compound & symmetry & system & theory & remark & result & experiment \\
\hline
tetragonal LaOF & - & - & HSE06 hybrid DFT & - & computed smallest valence-to-conduction band separation at the same k-point 6.45 eV; computed band gap with SOC 6.36 eV & - \\
Be3ZnPo4 & P-43m & - & DD-r2SCANH with spin-orbit coupling & - & computed bandgap 1.23 eV & - \\
O3-type FeNaO$_2$ & - & - & r2SCAN+U+rVV10 & - & crystal density 4.38 g/cm^3; energy above the convex hull of competing phases -72 meV per atom & FeNaO2 (phase not stated): density 4.05 g/cm³ \\
orthorhombic Ta$_2$C (tantalum carbide) & Cmce & (111) surface & r2SCAN meta-GGA & - & work function Φ 4.19 eV & - \\
trigonal CoAlHfTe$_3$ (cobalt aluminum hafnium telluride) & P-3m1 & - & r2SCAN+rVV10 & - & E$_{form}$ -0.55 eV/atom & - \\
rhombohedral SrCa$_2$Cd$_2$S$_5$ (strontium calcium cadmium sulfide) & R3m & (10-17) surface & r2SCAN+rVV10 & - & γ$_{surf}$ 0.68 J m-2 & - \\
tetragonal Tm-Ta-Pt-Sn compound TmTa$_2$Pt$_{15}$Sn$_2$ & I4/mmm & - & r2SCAN meta-GGA & - & E$_{form}$ -0.70 eV/atom & - \\
orthorhombic Ag$_2$RaGeS$_4$ & Ama2 & - & r2SCAN+rVV10 & - & net spin moment 0.00 μB per atom & - \\
Ag3TaS4 & P-43m & - & HSE06 hybrid DFT & - & net spin moment 0.00 μB per atom & - \\
Lu2VO4(AsO4) & I-4m2 & - & r2SCAN+rVV10 & - & net spin moment 0.00 μB per atom & - \\
tetragonal KAlTe$_2$ (potassium aluminum telluride) & I4/mcm & - & r2SCAN meta-GGA & - & E$_{form}$ -0.96 eV/atom & - \\
monoclinic HgAg$_2$GeSe$_3$S & Cm & - & r2SCAN+rVV10 & - & crystal density 6.30 g/cm^3; energy above the convex hull of competing phases 24 meV per atom; cohesive energy per atom 3.02 eV/atom & - \\
tetragonal Ba-Rh-Ga-Bi compound BaRh$_8$Ga$_6$Bi$_2$ & P4/mmm & - & r2SCAN meta-GGA & - & elongation of the Wulff shape 1; flatness of the minimum-surface-energy crystal shape 3.67; fractional area of the dominant set of symmetry-equivalent faces on the Wulff polyhedron 64 %; average surface energy of the equilibrium crystal shape 0.65 J m-2; 5 nm particle formation energy -0.545 eV/atom; particle sphericity from the Wulff construction 0.70 & - \\
CdTiO3 & P63/mmc & - & HSEsol & - & mean atomic volume 11.9 Å^3/atom & CdTiO3 (Pna21): volume 11.03 Å³/atom (diffraction) \\
(010) orthorhombic Ba-Pt-Au compound Ba$_2$PtAu$_2$ surface & Cmcm & - & r2SCAN meta-GGA & - & work function Φ 1.75 eV & - \\
monoclinic Rh$_3$Ni$_9$CaGe$_2$As$_5$ & Pm & - & r2SCAN meta-GGA & - & mean atomic volume 14.1 Å^3/atom & - \\
monoclinic BeZnSi$_2$N$_4$ & Pc & - & r2SCAN meta-GGA & - & E$_{form}$ -1.14 eV/atom & - \\
MgBe2F6 & P43212 & - & r2SCAN meta-GGA & - & net spin moment 0.00 μB per atom & - \\
tetragonal Ta$_2$Te (tantalum telluride) & P4/nmm & - & r2SCAN+rVV10 & - & crystal density 12.58 g/cm^3; cohesive energy per atom 6.65 eV/atom; DOS at E$_F$ 0.815 per eV per atom & - \\
monoclinic Ti$_3$ZrNiMgO$_{10}$ & P2/m & - & HSE06 hybrid DFT & - & site magnetic moment (max.) 1.69 Bohr magnetons; μ_0M_s 0.00 T; energetic preference for ferromagnetism over the lowest-lying alternative ordering -2 meV per magnetic atom & - \\
tetragonal Zr$_3$GeO$_8$ & I-42m & - & r2SCAN meta-GGA & - & ε(0) 23.0 & - \\
triclinic Ru$_{11}$BrClO$_{47}$ & P1 & - & HSE06 hybrid DFT & - & computed bandgap 2.68 eV & - \\
monoclinic CaWO$_4$ (calcium tungsten oxide) & P2/c & (010) surface & r2SCAN meta-GGA & - & γ$_{surf}$ 0.39 J m-2 & - \\
rhombohedral CaSn$_2$Sb$_2$ (calcium tin antimonide) & R-3m & - & r2SCAN+rVV10 & - & G-modulus 29.8 GPa; Young's modulus E 72.5 GPa & - \\
(110) tetragonal BaK$_4$TeBr$_4$ surface & I4/m & - & DD-RSH-CAM, as a correction to r2SCAN & about 0.3 eV more on a face of like energy & ionisation energy of the most stable surface (DD-RSH-CAM) 5.02 eV; E$_{vac}$ − E$_{CBM}$ (DD-RSH-CAM) 0.46 eV & - \\
monoclinic TlSbSi$_2$S$_6$ & C2/c & - & DD-RSH-CAM with spin-orbit coupling & - & computed bandgap 3.36 eV & - \\
Hg2Mo3I8 & P-1 & - & r2SCAN+rVV10 & - & G-modulus 4 GPa; Young's modulus E 11 GPa & - \\
FeRh3Zn2 & P-3m1 & (0001) surface & r2SCAN meta-GGA & - & work function Φ 4.57 eV & - \\
tetragonal Sr$_{11}$As$_6$O$_2$ & P-4m2 & - & r2SCAN meta-GGA & - & G-modulus 25 GPa; Young's modulus E 63 GPa & - \\
elpasolite GaNaRb$_2$F$_6$ & - & - & DD-r2SCANH with spin-orbit coupling & - & computed bandgap 12.53 eV & - \\
Hf2N3H2 & P63/mmc & - & r2SCAN+D4 & - & incompressibility 84 GPa & - \\
Pt4CuAl & Cm & (20-1) surface & DFT-LDA & - & γ$_{surf}$ 1.99 J m-2 & - \\